compound & symmetry & system & functional & remark & result & observed \\
\hline
AgCuS & Pnma, no. 62 & - & r²SCAN & - & E_f -0.18 eV atom⁻¹ & - \\
Sc6Ni2Ge & Immm & - & r²SCAN & - & E_f -0.46 eV atom⁻¹ & - \\
orthorhombic Ag2CrO4 & - & - & a search for surface states (r²SCAN) & may differ on a face or cut of like energy & calculated extension of empty surface states into the gap from the conduction band edge 0.13 eV; calculated extent of occupied surface states into the band gap 0.24 eV; calculated combined extension of occupied and unoccupied surface states into the gap 0.36 eV & - \\
HfZr3O(11-20) & R-3, no. 148 & - & r²SCAN & - & γ_surf 1.97 J m-2 & - \\
Zr2TiN(10-11) & P6_3/mmc, no. 194 & - & r²SCAN & - & γ_surf 1.75 J m-2 & - \\
ZrSnO4 & Cmmm, no. 65 & - & r²SCAN & - & optical dielectric constant 4.32; lowest optical phonon frequency at Γ 124 1/cm; maximum zone-center phonon frequency with LO-TO splitting 765 1/cm & - \\
NaPaO3 & Pm-3m, no. 221 & - & r²SCAN & - & volumetric mass density 6.18 g/cc; decomposition energy (negative if stable) 95 meV atom⁻¹; cohesive energy per atom 6.42 eV atom⁻¹ & - \\
AgAlTeS(11-1) & Cc, no. 9 & - & r²SCAN & - & γ_surf 0.41 J m-2 & - \\
Sc4GaTe & P4/nmm, no. 129 & - & r²SCAN+rVV10 & - & volumetric mass density 4.78 g/cc; decomposition energy (negative if stable) 55 meV atom⁻¹; cohesive energy per atom 4.44 eV atom⁻¹; DOS at the Fermi level 0.47 per eV per atom & - \\
AgSnTe2(10-14) & R-3m, no. 166 & - & r²SCAN+rVV10 & - & γ_surf 0.45 J m-2 & - \\
Sc5O6 & C2/m & (131) surface & RPBE & on (131), next to Sc & RPBE energy barrier for dissociative chemisorption of CH4(g) 1.08 eV; E_TS for CH4 dissociation in RPBE 1.08 eV; RPBE dissociative adsorption energy of CH4 (adjacent fragments) -0.31 eV & - \\
monoclinic HfO2 & P21/c & (111) surface & r²SCAN & - & γ_surf 1.47 J m-2 & - \\
L10-ordered FeAu(101) & - & slab: large & RPBE & - & O adsorption energy (RPBE) 0.199 eV & - \\
BaMg2V2O8 & I4_1/acd, no. 142 & - & r²SCAN+U & - & average volume per atom 12.5 Å^3/atom & volume 12.55 Å³/atom (diffraction) \\
double perovskite Ba2NiMoO6(111) & - & - & r²SCAN+U & - & γ_surf 1.04 J m-2 & - \\
CoSc8Al7F48(110) & R-3, no. 148 & - & r²SCAN & - & γ_surf 0.78 J m-2 & - \\
BaZrTe3(101) & Pnma, no. 62 & - & r²SCAN & may be polar & γ_surf 0.50 J m-2 & - \\
Pb31FeSe32 & Fmm2, no. 42 & - & r²SCAN+rVV10 & - & total magnetic moment per atom 0.00 μ_B/atom & - \\
LiNiSbO4 & Imma, no. 74 & start: r²SCAN & spin-polarised G0W0 from r²SCAN (with r²SCAN+U's spin-orbit coupling added) & - & E_g (r²SCAN+G₀W₀+SOC) 3.34 eV; splitting between majority- and minority-spin CBMs in r²SCAN-based G0W0 with spin-orbit interaction 0.00 eV; position of the lowest empty d state relative to the CBM from r²SCAN-based G₀W₀ with spin-orbit coupling 1.62 eV & - \\
Sc3RhO & Cmcm, no. 63 & - & GGA-PBEsol & - & shear modulus 46 GPa; modulus of elasticity 122 GPa & - \\
PbGa2Te2Se2 & Cccm, no. 66 & - & HSEsol & - & calculated direct gap E_g^dir 1.92 eV; volumetric mass density 6.34 g/cc; decomposition energy (negative if stable) 28 meV atom⁻¹ & - \\
LuAl7C32N16H32Br24 & C2 & - & r²SCAN+D4 & - & E_f -0.41 eV atom⁻¹ & - \\
W3Si4 & I4/mmm, no. 139 & - & r²SCAN & - & shear modulus 193 GPa; modulus of elasticity 459 GPa & - \\
Y3Mg2Tl & P-3m1, no. 164 & - & r²SCAN & - & calculated energy gap 0.00 eV & - \\
Sc3VO & P4/mmm, no. 123 & - & r²SCAN & - & volumetric mass density 3.81 g/cc; decomposition energy (negative if stable) 66 meV atom⁻¹; cohesive energy per atom 5.14 eV atom⁻¹; DOS at the Fermi level 0.50 per eV per atom & - \\
PrTa3O9 & P2_1/m, no. 11 & - & HSE & 4f levels left out & calculated direct gap E_g^dir 4.92 eV & - \\
Pd8Bi2Sb(51-1) & C2/m, no. 12 & - & the study of adsorption in HSE06+D4 (starting from r²SCAN's structures) & - & energy change on sulfur adsorption using the HSE06 hybrid functional with Grimme's D4 dispersion -1.529 eV & - \\
Ac2CI2(0001) & R-3m, no. 166 & - & r²SCAN+rVV10 & - & ionization potential 5.20 eV & - \\
Bi5CuS8 & C2, no. 5 & - & r²SCAN & - & calculated energy gap 0.26 eV & - \\
Ga7Ti8AsF48 & P-1, no. 2 & - & r²SCAN+U & - & shear modulus 31 GPa; modulus of elasticity 69 GPa & - \\
Sr8As5Br & I-4, no. 82 & - & r²SCAN+rVV10 & - & volumetric mass density 4.55 g/cc; decomposition energy (negative if stable) -22 meV atom⁻¹; cohesive energy per atom 3.83 eV atom⁻¹ & - \\
Sc8Ti9PtB36 & R-3m & - & r²SCAN & - & total magnetic moment per atom 0.00 μ_B/atom & - \\